Calculations on Cd incorporated on the Ta sublattice in monoclinic lanthanum tantalate (1/4 substitution) with PBEsol+SOC (remark: doubtful: the moment doesn't fit the electron count, so bands are partly filled on this k-mesh) yield a net magnetic moment of the simulation cell (spin only) of 1.553 Bohr magnetons, a largest atomic spin magnetic moment of 0.475 Bohr magnetons and a largest absolute orbital contribution to an atom's magnetic moment of 0.004 Bohr magnetons.
Calculations on a neutral Al vacancy (site 3 of 3) in Ga2Al3As4Sb (Imm2) (30-atom cell) with DD-RSH-CAM (remark: doubtful) yield a net magnetic moment of the simulation cell (spin only) of 0.250 Bohr magnetons and a largest atomic spin magnetic moment of 0.045 Bohr magnetons.
With HSE06, we obtain for the Eu2H3Br (11-20) surface (P-3m1, trigonal) (4.0-Å-thick slab) a total magnetic moment per atom of 2.33 μB per atom.
Calculations on silicon carbide (P3, trigonal) with r2SCAN yield an a-axis length of 8.144 Å and a cell parameter along the c axis of 12.59 Å.
As measured, undoped Na2Te3Mo3O16 (C2) has a band gap of 2.95 eV. With HSE06, we obtain for a neutral O vacancy (site 8 of 8) in Na2Te3Mo3O16 (C2) (24-atom cell) a computed largest Eg near the Fermi energy of 2.205 eV and a computed highest occupied to lowest unoccupied eigenvalue gap of 2.205 eV.
With PBEsol, we obtain for MnRh6CdIn4 (Cmmm) an E_form of -0.34 eV per atom.
With MACE-MPA-0 (machine-learned potential), we obtain for Pd incorporated on the Cu sublattice in CaCu2Ga3 (P6/mmm, hexagonal) (1/12 substitution) a substitution energy of -1.07 eV.
With mBEEF, we obtain for strontium iodide (R-3m, rhombohedral) a hole eff. mass (directional harmonic avg.) of 1.030 m_0.
In experiments on Ta (Im-3m), the Poisson's ratio is 0.342 (bcc), the longitudinal speed of sound is 4240 m/s, or 4.24 km/s (293 K), the transverse speed of sound is 2036 m/s (293 K) and the Debye temperature is 230 K (bcc, calorimetric). Calculations on alpha-tantalum with vdW-DF3-opt2 yield a Voigt-Reuss-Hill Poisson ratio ν_VRH of 0.362, a longitudinal acoustic velocity (polycrystalline average) of 4.090 km s⁻¹, a transverse wave speed cT in a polycrystalline solid of 1.904 km s⁻¹ and a Debye temperature from elastic constants of 243.9 K.
With r2SCAN, we obtain for a neutral native Cu interstitial in K2AgCuF6 (I4/mmm, tetragonal) (calculated in a cell of 30 atoms) a displacement d_max of the most displaced host atom of 1.323 Å.
With vdW-DF-C09, we obtain for La2Pd6Al (R-3m, rhombohedral) a computed energy band gap of 0.00 eV.
Calculations on the LaCoBN (100) surface (P4/nmm, tetragonal) (5.5-Å-thick slab) with HSE06 (remark: doubtful: it includes the strain energy of another functional's geometry) yield a surface energy per unit area of 2.00 J m-2.